Simulation summary

SbVF₈ (space group C2/m)
functional: PBE+D3(BJ)
largest spin moment on one atom: 0.989 μB

intermetallic MgZn (space group Pm3̄m), at 2.5 GPa
functional: AM05
density of states within about 0.2 eV of the Fermi level: 0.308 states/eV per atom
mean Fermi velocity: 12.78 10⁵ m/s

3C-silicon carbide, +1.2% uniaxial strain along [001]
functional: GFN1-xTB (tight binding)
lowest optical phonon at the zone centre (negative if imaginary): 681.0 cm⁻¹

silver nitrate (space group R3̄c)
functional: PBE
remark: without LO-TO splitting
top optical phonon: 1253 cm-1

lithium gallate (space group Fd3̄m)
functional: MACE-MPA-0 (machine-learned potential)
energy relative to the R-3m order: 1.269 meV/atom

cadmium mercury zinc telluride (CdHgZnTe₃) (space group P3m1)
functional: mBJ
calculated smallest direct gap: 0.885 eV

rhombohedral indium oxide, -0.8% biaxial strain in the (0001) plane
functional: PBEsol
lowest optical phonon at the zone centre (negative if imaginary): 123.0 cm⁻¹

Cs₂CoSiO₄ (space group Cmc2₁), no spin
functional: LAK
remark: doubtful: it includes the strain energy of another functional's geometry
energy relative to the ferromagnetic start: 2677 meV per Co atom

LuPrSn6 (space group P4/mmm), +1.6% biaxial strain in the (001) plane
functional: r2SCAN
net moment: 0.3 μB/atom

intermetallic CuIr (space group P3̄m1)
functional: MACE-MPA-0 (machine-learned potential)
bulk modulus: 231 GPa

Pt₅NiGe₂Si (space group Pm)
functional: MACE-MPA-0 (machine-learned potential)
energy of formation: -0.5 eV/atom

rhombohedral barium titanate
functional: PBE
calculated smallest direct gap: 3.042 eV
expt.: BaTiO3 (tetragonal, P4mm): smallest direct gap = 3.13 eV (single crystal, 298 K, from k^2 extrapolation, optical absorption edge)

palladium cobalt silicide (PdCoSi) (space group P6̄2m)
functional: vdW-DF
remark: doubtful: it includes the strain energy of another functional's geometry
energy of formation: -0.2 eV/atom

chromium manganese zinc carbide (Cr₃Mn₃Zn₂C₂) (space group P4̄m2)
functional: PBE
volume: 12 Å³/atom

NaSbTe2 (space group P3m1)
functional: GW (G₀W₀@PBE)
calculated smallest direct gap: 0.610 eV
expt.: NaSbTe2 (alloy, Fm-3m): band gap = 0.47 eV

VTiSSe₃ (space group P3m1)
functional: rev-vdW-DF2
energy of formation: -1.0 eV/atom